{"formula": "PbSi3C4", "sg": "Pmm2", "xc": "PBEsol", "cell parameter a [angstrom]": 3.212, "unit-cell parameter b [angstrom]": 6.484, "length of lattice vector c [angstrom]": 4.578}
{"formula": "orthorhombic VCrAs2", "sg": "Pmc21, orthorhombic", "case": "P_As (next to 2 As, 2 Cr and 4 V), 6.25% P", "xc": "r2SCAN", "cell parameter a [angstrom]": 3.297, "unit-cell parameter b [angstrom]": 6.145, "length of lattice vector c [angstrom]": 5.690, "mean dopant-site bond length (CN = 8) [angstrom]": 2.540, "atomic volume change ΔΩ/Ω_0 [%]": -0.759}
{"formula": "monoclinic VNbAs2Br2", "sg": "Cm, monoclinic", "xc": "PBE+D3(BJ)", "cell parameter a [angstrom]": 12.75, "unit-cell parameter b [angstrom]": 3.378, "length of lattice vector c [angstrom]": 5.838, "ρ [g/cm^3]": 6.056, "mean NN distance [angstrom]": 2.527, "β angle of the conventional unit cell [degrees]": 98.42}
{"formula": "hexagonal Ti4AlC2As", "sg": "P-6m2, hexagonal", "xc": "r2SCAN", "cell parameter a [angstrom]": 3.124, "length of lattice vector c [angstrom]": 12.90}
{"formula": "tetragonal ordered PdGe0.5Si0.5", "sg": "P4mm, tetragonal", "xc": "PBEsol", "cell parameter a [angstrom]": 3.397, "length of lattice vector c [angstrom]": 5.084}
{"formula": "rhombohedral B2AsSb", "sg": "R3m, rhombohedral", "xc": "LDA", "cell parameter a [angstrom]": 3.508, "length of lattice vector c [angstrom]": 17.22, "ρ [g/cm^3]": 5.925, "mean NN distance [angstrom]": 2.096, "closest atom–atom distance [angstrom]": 2.040}
{"formula": "monoclinic Ga4SnO8", "sg": "C2/m, monoclinic", "xc": "PBEsol", "cell parameter a [angstrom]": 12.16, "unit-cell parameter b [angstrom]": 3.104, "length of lattice vector c [angstrom]": 9.607, "β angle of the conventional unit cell [degrees]": 123.3}
{"formula": "NaCl-type CsCl", "xc": "PBE", "cell parameter a [angstrom]": 7.061, "ρ [g/cm^3]": 3.177, "mean NN distance [angstrom]": 3.530, "closest atom–atom distance [angstrom]": 3.530, "experiment": "a = 7.02 Å (halite type, high-temperature phase), density = 3.23 g/cm³ (halite type, high-temperature phase)"}
{"formula": "ZrTaC2", "sg": "R-3m", "xc": "PBEsol", "cell parameter a [angstrom]": 3.208, "length of lattice vector c [angstrom]": 15.80, "ρ [g/cm^3]": 10.48, "mean NN distance [angstrom]": 2.252, "closest atom–atom distance [angstrom]": 2.232}
{"formula": "21R-SiC", "case": "B_C (site 5 of 7), 14.3% B", "xc": "PBE", "cell parameter a [angstrom]": 3.103, "length of lattice vector c [angstrom]": 54.39, "mean dopant-site bond length (CN = 4) [angstrom]": 2.016, "atomic volume change ΔΩ/Ω_0 [%]": 2.901}
{"formula": "CrSeTe", "sg": "P3m1", "xc": "rev-vdW-DF2", "cell parameter a [angstrom]": 3.604, "length of lattice vector c [angstrom]": 6.039, "ρ [g/cm^3]": 6.322, "mean NN distance [angstrom]": 2.544, "average spacing between adjacent layers [angstrom]": 6.039}
{"formula": "monoclinic Ga3Al3N5As", "sg": "Cm, monoclinic", "case": "Zn_Ga (site 3 of 3), 11.1% Zn", "xc": "PBE", "cell parameter a [angstrom]": 12.38, "unit-cell parameter b [angstrom]": 3.247, "length of lattice vector c [angstrom]": 7.921, "mean dopant-site bond length (CN = 4) [angstrom]": 2.063, "atomic volume change ΔΩ/Ω_0 [%]": -0.419}
{"formula": "SnPbTe2", "sg": "R-3m", "case": "Bi substituting for Te, 1 in 14", "xc": "PBEsol", "cell parameter a [angstrom]": 4.493, "length of lattice vector c [angstrom]": 22.06, "mean dopant-site bond length (CN = 6) [angstrom]": 3.148, "atomic volume change ΔΩ/Ω_0 [%]": -0.370}
{"formula": "TiFe", "sg": "Pm-3m", "case": "Co substituting for Fe, 25% Co", "xc": "PBEsol", "cell parameter a [angstrom]": 2.926, "mean dopant-site bond length (CN = 8) [angstrom]": 2.534, "atomic volume change ΔΩ/Ω_0 [%]": 0.537}
{"formula": "monoclinic TiPt2PdSi4", "sg": "Pm, monoclinic", "xc": "r2SCAN", "cell parameter a [angstrom]": 5.554, "unit-cell parameter b [angstrom]": 3.522, "length of lattice vector c [angstrom]": 6.222, "β angle of the conventional unit cell [degrees]": 90.35}
{"formula": "rhombohedral ordered In0.6Ga0.4P0.8As0.2", "sg": "R3m, rhombohedral", "xc": "PBE", "cell parameter a [angstrom]": 4.122, "length of lattice vector c [angstrom]": 50.53, "ρ [g/cm^3]": 4.575, "mean NN distance [angstrom]": 2.472, "closest atom–atom distance [angstrom]": 2.381}
{"formula": "trigonal ordered InSe0.75S0.25", "sg": "P3m1, trigonal", "case": "Zn_In (site 4 of 4), 1 in 16", "xc": "PBE+D3(BJ)", "cell parameter a [angstrom]": 3.996, "length of lattice vector c [angstrom]": 16.16, "mean dopant-site bond length (CN = 4) [angstrom]": 2.460, "atomic volume change ΔΩ/Ω_0 [%]": -2.076}
{"formula": "hexagonal Ti5Ge3", "sg": "P63/mcm, hexagonal", "xc": "PBEsol", "cell parameter a [angstrom]": 7.496, "length of lattice vector c [angstrom]": 5.149, "experiment": "a = 7.556, c = 5.223 Å (polycrystal, powder XRD)"}
{"formula": "Al10Sb5PAs4", "sg": "P1", "xc": "PBEsol", "cell parameter a [angstrom]": 7.221, "unit-cell parameter b [angstrom]": 7.222, "length of lattice vector c [angstrom]": 11.03}
{"formula": "tetragonal BaCr2As2", "sg": "I4/mmm, tetragonal", "xc": "PBE", "cell parameter a [angstrom]": 3.967, "length of lattice vector c [angstrom]": 13.73, "experiment": "a = 3.967, c = 13.621 Å (Guinier powder XRD)"}
{"formula": "Cu2O", "sg": "P42/nnm", "case": "F substituting for O, under +1.2% of biaxial strain in the (001) plane, 12.5% F", "xc": "PBEsol", "cell parameter a [angstrom]": 4.276, "length of lattice vector c [angstrom]": 4.244, "mean dopant-site bond length (CN = 4) [angstrom]": 1.988, "atomic volume change ΔΩ/Ω_0 [%]": 2.761}
{"formula": "monoclinic ordered Mg0.4Cd0.2Zn0.4O", "sg": "Cm, monoclinic", "xc": "r2SCAN", "cell parameter a [angstrom]": 10.92, "unit-cell parameter b [angstrom]": 3.288, "length of lattice vector c [angstrom]": 8.108}
{"formula": "Ga3P3H2", "sg": "R3m", "case": "Te substituting for P (site 3 of 3), 1 in 12", "xc": "PBE+D3(BJ)", "cell parameter a [angstrom]": 3.877, "length of lattice vector c [angstrom]": 32.92, "mean separation between the doped site and its nearest neighbour (NN) [angstrom]": 2.644, "atomic volume change ΔΩ/Ω_0 [%]": 3.485}
{"formula": "monoclinic ordered Mg0.25Zn0.75O", "sg": "Pm, monoclinic", "xc": "r2SCAN", "cell parameter a [angstrom]": 5.573, "unit-cell parameter b [angstrom]": 3.229, "length of lattice vector c [angstrom]": 10.70, "ρ [g/cm^3]": 4.987, "mean NN distance [angstrom]": 1.968, "β angle of the conventional unit cell [degrees]": 100.2}
{"formula": "zinc-blende CdS", "sg": "F-43m, cubic", "case": "Ga_Cd, 1 in 16", "xc": "PBEsol", "cell parameter a [angstrom]": 5.826, "atomic volume change ΔΩ/Ω_0 [%]": -0.313}
{"formula": "tetragonal PbCdPF", "sg": "P4/nmm, tetragonal", "xc": "r2SCAN+rVV10", "cell parameter a [angstrom]": 4.181, "length of lattice vector c [angstrom]": 9.088}
{"formula": "Ga3AlAs4", "sg": "Pm", "xc": "PBEsol", "cell parameter a [angstrom]": 6.913, "unit-cell parameter b [angstrom]": 3.999, "length of lattice vector c [angstrom]": 13.16, "ρ [g/cm^3]": 4.893, "mean NN distance [angstrom]": 2.450, "β angle of the conventional unit cell [degrees]": 90.00}
{"formula": "tetragonal RuNiSi4", "sg": "P4/mmm, tetragonal", "xc": "PBE", "cell parameter a [angstrom]": 3.881, "length of lattice vector c [angstrom]": 5.679, "ρ [g/cm^3]": 5.282, "mean NN distance [angstrom]": 2.375, "closest atom–atom distance [angstrom]": 2.360}
{"formula": "cubic MgZrRuGa", "sg": "F-43m, cubic", "case": "Sc_Zr, 1 in 8", "xc": "PBEsol", "cell parameter a [angstrom]": 6.424, "mean dopant-site bond length (CN = 8) [angstrom]": 2.783, "atomic volume change ΔΩ/Ω_0 [%]": -0.154}
{"formula": "hexagonal BN", "sg": "P-6m2, hexagonal", "xc": "rev-vdW-DF2", "cell parameter a [angstrom]": 2.511, "length of lattice vector c [angstrom]": 6.479, "ρ [g/cm^3]": 2.331, "mean NN distance [angstrom]": 1.449, "average spacing between adjacent layers [angstrom]": 3.239, "experiment": "a = 2.504, c = 6.674 Å (α-BN, graphite type); BN (cubic, F-43m): density = 3.47 g/cm³ (298 K)"}
{"formula": "tetragonal SnSi2", "sg": "I-4m2, tetragonal", "xc": "r2SCAN", "cell parameter a [angstrom]": 4.103, "length of lattice vector c [angstrom]": 17.54}
{"formula": "triclinic AgFeGa4Se8", "sg": "P1, triclinic", "xc": "PBE", "cell parameter a [angstrom]": 5.484, "unit-cell parameter b [angstrom]": 7.045, "length of lattice vector c [angstrom]": 10.47}